First-principles data

[HSE06@PBE] K₂SnGeI₆ [Pm]: calculated direct band gap = 2.637 eV
[GGA-PBEsol] IrPd₂NiGe₂ [P4̄m2], uniaxially strained by +1.2% along [100]: length of lattice vector c = 6.344 angstrom, crystal density = 11.77 g/cc, average nearest-neighbor distance = 2.419 angstrom, shortest Ge nearest-neighbour distance = 2.413 angstrom, longest Ge–X distance (X = first-shell neighbor) = 2.713 angstrom, mean strain normal to the load axis = -0.473 %
[rVV10] MoSeTe [P-6m2], +3% shear strain between [11-20] and [0001] (remark: without LO-TO splitting): highest Γ-point phonon frequency = 316 cm⁻¹
[LDA] Ba3Zr2Te7 [I4/mmm] (remark: doubtful: it includes the strain energy of another functional's geometry): ΔE_f = -1.21 eV/atom
[PET-OMat-S (machine-learned potential)] InGa₂BAs₄ [P3m1]: bulk elastic modulus = 64 GPa
[r²SCAN] TiO [P6₃/mmc]: DOS within ~0.2 eV of E_F = 0.123 states/eV per atom
[r²SCAN] Sn2GeSi [P-4m2], -0.5% uniaxial strain along [110]: mean strain normal to the load axis = 0.146 %
[GGA-PBEsol] TiTaO₄ [Cmmm], biaxial ε_∥ = -0.5%, (100) plane: DOS within ~0.2 eV of E_F = 0.548 states/eV per atom, spin polarisation of the electronic states near the Fermi level = 31.25 %, maximum atom-resolved spin moment = 0.344 μ_B, E_strain = 1.126 meV/atom, ⟨σ_∥⟩ (tension positive) = -2.734 GPa
[GGA-PBEsol] YInGaN₃ [C2/m]: electron effective mass m* = 0.11 m₀
[rev-vdW-DF2] B2NAs [P-6m2]: lowest q = 0 optical phonon frequency ν_opt (minus sign if imaginary) = -274.1 cm⁻¹
[GGA-PBEsol] CdSeO₃ [Pnma], biaxial ε_∥ = +1.6%, (010) plane: E_strain = 2.323 meV/atom, ⟨σ_∥⟩ (tension positive) = 1.847 GPa
[PBE+D3(BJ)] BiTeCl [P6₃mc] (remark: without LO-TO splitting): highest Γ-point phonon frequency = 194 cm⁻¹
[GGA-PBEsol] L10 FePd: bulk elastic modulus = 196 GPa
[HSE06] SnSi₃ [P4̄m2], biaxial ε_∥ = -1%, (110) plane: calculated E_g = 0.75 eV
[SCAN] KYSn2O6 [Amm2], started as Amm2: calculated E_g = 2.19 eV
[GGA-PBEsol] marcasite-type NiAs₂, biaxial ε_∥ = +1.6%, (001) plane: volume = 16.3 Å3/atom; vs measured: unstrained NiAs2 (Pnnm): volume 16.29 Å³/atom (diffraction)